When Ba3Sr3P3ICl2 (Cm) (-2.4% biaxial strain in the (001) plane) is calculated with PET-OMat-S (machine-learned potential) (remark: without LO-TO splitting), the highest-frequency Γ mode without LO–TO splitting is 250 cm-1. We ran GGA-PBEsol on Y2Ir2In (Immm) (+3% biaxial strain in the (100) plane) (remark: without LO-TO splitting) and found that its highest-frequency Γ mode without LO–TO splitting is 191 cm-1. When WV₆O₁₂ (R3̄) is calculated with GGA-PBEsol (remark: without LO-TO splitting), the highest-frequency Γ mode without LO–TO splitting is 674 cm-1. We ran GGA-PBEsol on Al₅Ag₃ (P2/m) (remark: without LO-TO splitting) and found that its highest-frequency Γ mode without LO–TO splitting is 327 cm-1. When GaInZn₄O₇ (P6₃/mmc) (+3% strain applied along the [11̄00] axis) is calculated with r²SCAN (remark: without LO-TO splitting), the highest-frequency Γ mode without LO–TO splitting is 635 cm-1. We ran GGA-PBEsol on CdSiN2 (I-42d) (at 5 GPa) (remark: without LO-TO splitting) and found that its highest-frequency Γ mode without LO–TO splitting is 922 cm-1. We ran HSE06 on IrCa₂H₅ (I4mm) (remark: without LO-TO splitting) and found that its highest-frequency Γ mode without LO–TO splitting is 2045 cm-1. We ran GGA-PBEsol on InCo₇ (Fm3̄m) (keeping the Rh₇In lattice) (remark: without LO-TO splitting) and found that its highest-frequency Γ mode without LO–TO splitting is 203 cm-1. We ran r²SCAN on mazorite (Ba₃P₂O₈) (remark: without LO-TO splitting) and found that its highest-frequency Γ mode without LO–TO splitting is 1045 cm-1. In the lab, Ba3P2O8 (R-3m) shows a highest zone-centre phonon of 1043 cm⁻¹ (powder, Raman). We ran rev-vdW-DF2 on B1 CdO (biaxially strained by -1.5% in the (110) plane) (remark: without LO-TO splitting) and found that its highest-frequency Γ mode without LO–TO splitting is 298 cm-1. Experiment gives unstrained CdO (rocksalt, Fm-3m) a highest zone-centre phonon of 262 cm⁻¹ (infrared measurements). When B2 PdCu (Pm-3m) (at 16 GPa) is calculated with LDA (remark: without LO-TO splitting), the highest-frequency Γ mode without LO–TO splitting is 264 cm-1. When Sc2HfTe4 (Cmmm) is calculated with GGA-PBEsol (remark: without LO-TO splitting), the highest-frequency Γ mode without LO–TO splitting is 242 cm-1. When SrBa₅O₂Se₄ (C2/m) is calculated with HSE06 (remark: without LO-TO splitting), the highest-frequency Γ mode without LO–TO splitting is 294 cm-1. We ran GGA-PBEsol on ScSbO₄ (P2₁/c) (remark: without LO-TO splitting) and found that its highest-frequency Γ mode without LO–TO splitting is 745 cm-1. We ran PET-OMat-S (machine-learned potential) on CaSr₂O₃ (P3̄m1) (biaxially strained by -0.5% in the (0001) plane) (remark: without LO-TO splitting) and found that its highest-frequency Γ mode without LO–TO splitting is 454 cm-1. When vacancy-ordered double perovskite Rb2HfCl6 (Fm-3m) is calculated with r²SCAN (remark: without LO-TO splitting), the highest-frequency Γ mode without LO–TO splitting is 337 cm-1.